Computed values

[rSCAN] cubic gallium arsenide: atomic volume = 23 Å3/atom [experiment: volume 22.59 Å³/atom (diffraction)]
[DFT (PBEsol)] tetragonal Cd2TeSe (P-4m2): atomic volume = 31 Å3/atom
[DFT (PBE)] orthorhombic Ta2NbCN2 (Amm2): atomic volume = 12 Å3/atom
[PET-OMat-S (machine-learned potential)] tetragonal Fe2Co2NiPt3 (I4mm): atomic volume = 13 Å3/atom
[DFT (PBE)] TiWN (P3m1): atomic volume = 12 Å3/atom
[rev-vdW-DF2] SnGeBi4Te8 (Cm): atomic volume = 33 Å3/atom
[DFT (PBEsol)] Sn6SiGeO16 (Immm): atomic volume = 11 Å3/atom
[PBE+D3(BJ)] tetragonal Cs2AgBiI4Br2 (I4/mmm): atomic volume = 42 Å3/atom
[MACE-MPA-0 (machine-learned potential)] monoclinic BiSbSeTe2 (Cm): atomic volume = 34 Å3/atom
[DFT-LDA] trigonal TaNBr (P3m1): atomic volume = 16 Å3/atom
[PET-MAD-S 1.6 (machine-learned potential)] MgCd2C3N6 (C2/m): atomic volume = 12 Å3/atom
[DFT (PBEsol)] orthorhombic silica (SiO2) (Pna2_1): atomic volume = 15 Å3/atom [experiment: SiO2 (P3221): volume 13.03 Å³/atom (diffraction)]
[r2SCAN meta-GGA] CrW (Pm-3m) (remark: doubtful): atomic volume = 13 Å3/atom
[DFT (PBEsol)] LaY2TaO7 (Cmcm): atomic volume = 13 Å3/atom
[MACE-MPA-0+D3(BJ) (machine-learned potential)] orthorhombic ZrTi3S8 (Cmmm): atomic volume = 20 Å3/atom
[DFT-LDA] rock-salt PbTe (Fm-3m): atomic volume = 32 Å3/atom [experiment: volume 33.61 Å³/atom (298 K, diffraction)]
[DFT-LDA] CuInTe2 (I-42d): atomic volume = 29 Å3/atom [experiment: volume 29.33 Å³/atom (diffraction)]
[DFT (PBEsol)] orthorhombic TiNiGe (Pnma): atomic volume = 14 Å3/atom
[DFT-LDA] tetragonal Ni12AlGaSi2 (I4/mmm): atomic volume = 10 Å3/atom
[SevenNet-l3i5 (machine-learned potential)] monoclinic Hf6CoNi3Si6 (Cm): atomic volume = 15 Å3/atom
[r2SCAN+rVV10] monoclinic Be3ZnSTeSe2 (Cm): atomic volume = 19 Å3/atom
[DFT (PBEsol)] tetragonal NiCu (P4/nmm): atomic volume = 11 Å3/atom
[PET-OMAD-S (machine-learned potential)] trigonal CSi3 (P3m1): atomic volume = 14 Å3/atom
[PET-OMAD-S+D3(BJ) (machine-learned potential)] trigonal InGa3As4 (P3m1): atomic volume = 23 Å3/atom